DFT results

At the PET-MAD-S 1.6 (machine-learned potential) level, cubic C3Hf4N (space group Pm-3m) shows a shear modulus (Hill average) of 177.1 GPa, a Young's modulus (Hill average) of 419.7 GPa, an energy of mixing from HfN and HfC in the Fm-3m structure of -60.27 meV/atom, a Poisson's ratio (Hill average) of 0.185, a longitudinal speed of sound in a polycrystal of 5.952 km/s and a transverse speed of sound in a polycrystal of 3.700 km/s.

At the optB88-vdW level, a free-standing 2D crystal of trigonal PtS2 (space group P-3m1) (1L) shows an electron affinity of 4.91 eV.

According to PBEsol, cristobalite-type AsBO4 has a volume of 11.6 Å³ per atom. Experiment gives it a volume of 11.26 Å³/atom (diffraction).

At the PET-OMat-S (machine-learned potential) level, I substituting for S in 3R-Ta2CS2 (space group R-3m) (1 in 14) (remark: doubtful: it includes the strain energy of another functional's geometry) shows a substitution energy of 0.88 eV.

At the r²SCAN level, a neutral vacancy on the silicon sublattice (site 1 of 2) in cubic O2Si (space group P2_13) (24-atom supercell) shows a net spin moment of the cell of 4 μB.

According to PBEsol, the (010) surface of orthorhombic BiCl4Tl (space group Cmmm) (d_slab = 10.1 Å) has an ionization potential of 6.55 eV.

According to HSE03, cubic HgMg3Te4 (space group P-43m) (remark: doubtful: it includes the strain energy of another functional's geometry) has an energy of mixing from MgTe and HgTe in the F-43m structure of 6.056 meV/atom.

According to PBE+D3(BJ), a sheet of 2H-SnS2 (space group P-3m1) (5 layers) has a mean electron mass of 0.38 electron masses.